{"compound": "tetragonal Na2RbCsS2", "space_group": "P4mm", "method": "LDA", "volume [Å³/atom]": 26.7}
{"compound": "tetragonal AlGa2InP4", "space_group": "P-4m2", "system": "+1% biaxial strain in the (001) plane", "method": "GFN1-xTB (tight binding)", "volume [Å³/atom]": 23.1}
{"compound": "gamma-CuTi", "system": "+3% biaxial strain in the (110) plane", "method": "r2SCAN", "volume [Å³/atom]": 14.6, "lab value": "unstrained CuTi (P4/nmm): volume = 14.22 Å³/atom (diffraction)"}
{"compound": "trigonal NbTaHfC3", "space_group": "P-3m1", "method": "LDA", "volume [Å³/atom]": 11.1}